Calculations on LiBaBi [P-62m] (ε_[0001] = +1%, uniaxial) with GGA-PBE yield a calculated direct band gap of 0.525 eV. Experimentally, LiNbO3 (R3c) has a smallest direct gap of 4.3 eV (single crystal, 298 K, direct transition). Calculations on LiNbO3 [C2/m] with HSE06@PBE yield a calculated direct band gap of 5.743 eV. Calculations on NaAgS [Pnma] (at a pressure of 2 GPa) with GGA-PBE (remark: doubtful: the gap is so narrow that the bands may be crossed or inverted) yield a calculated direct band gap of 0.113 eV. As measured, FeF2 (P42/mnm) has an ordered moment of 4.05 μB (rutile, powder, for Fe, neutron diffraction). Calculations on rutile FeF2 [P42/mnm] with r2SCAN0 yield a calculated direct band gap of 4.867 eV and a largest atomic spin magnetic moment of 3.760 μ_B. Calculations on ordered Cd0.25Hg0.25Mg0.5Se [Pmm2] (+3% shear deformation between [010] and [100]) with PBEsol+D3 yield a calculated direct band gap of 0.753 eV. With AM05, we obtain for TiSiC2 [P6_3mc] a calculated direct band gap of 0.992 eV. With HSE, we obtain for Sn2OF2 [C2/m] (+0.8% biaxial strain parallel to (100)) (remark: doubtful: the cell may not be fully relaxed) a calculated direct band gap of 3.492 eV. With GGA-PBE, we obtain for a sheet of SnSe2 a calculated direct band gap of 1.117 eV. With AM05, we obtain for SnSiO4 [P2] (+2% uniaxial strain along [010]) a calculated direct band gap of 2.305 eV. Calculations on In2GaAlO6 [P-6m2] (-2.25% biaxial strain in the (0001) plane) with GGA-PBE yield a calculated direct band gap of 2.101 eV. Calculations on InGa4AlN6 [Cm] with HSE06@PBE yield a calculated direct band gap of 2.788 eV. Calculations on PbSiP2 [P3m1] (+1.6% biaxial strain parallel to (0001)) with HSEsol yield a calculated direct band gap of 1.382 eV. Calculations on hexabromodisilane [C2/m] (+1.12% shear deformation between [100] and [010]) with HSE yield a calculated direct band gap of 5.125 eV. With WC, we obtain for ordered Mg2Ge0.5Si0.5O4 [P3m1] (+1.6% uniaxial deformation along [0001], cell otherwise fixed) a calculated direct band gap of 3.842 eV. In the lab, unstrained K2SiF6 (Fm-3m) shows an optical gap of 9.6 eV (powder, 7.3 K, exciton peak in synchrotron VUV luminescence excitation spectrum). Calculations on cubic potassium hexafluorosilicate [Fm-3m] ((001) in-plane biaxial strain of +3%, no out-of-plane cell relaxation) with B3LYP yield a calculated direct band gap of 9.251 eV. With PBE+D3, we obtain for AgO4I [I-42m] ((001) in-plane biaxial strain of +2.4%, no out-of-plane cell relaxation) a calculated direct band gap of 0.872 eV. In experiments on CuCNS (rhombohedral beta-CuCNS, R3m), the smallest direct gap is 3.84 eV (film, UV-vis absorption). With PBEsol0, we obtain for CuCNS [P6_3mc] a calculated direct band gap of 3.973 eV. With GGA-PBEsol, we obtain for ordered Sn0.2Si0.8C [Imm2] (-0.5% biaxial strain parallel to (001)) a calculated direct band gap of 0.924 eV. With HSE06@PBE, we obtain for Al2GeSiO7 [Cm] (-1.5% biaxial strain parallel to (001)) a calculated direct band gap of 5.613 eV. Calculations on Sn4SSeTe2 [P2/m] (-3% biaxial strain in the (001) plane) with PBE0 (remark: doubtful: the step to a band edge, which was taken from another method's bands, may not hold here) yield a calculated direct band gap of 1.082 eV. Calculations on SrGaSiH [P3m1] with WC yield a calculated direct band gap of 0.995 eV. With GGA-PBEsol, we obtain for ordered Sc0.8In0.2N [Immm] ((010) in-plane biaxial strain of +1.6%, no out-of-plane cell relaxation) a calculated direct band gap of 0.690 eV. Calculations on RbAgO [I4/mmm] (initial space group I-4) with GGA-PBE yield a calculated direct band gap of 1.441 eV. Calculations on InGa3Se4 [P3m1] (+1.2% uniaxial strain along [11-20]) with optB86b-vdW yield a calculated direct band gap of 0.384 eV.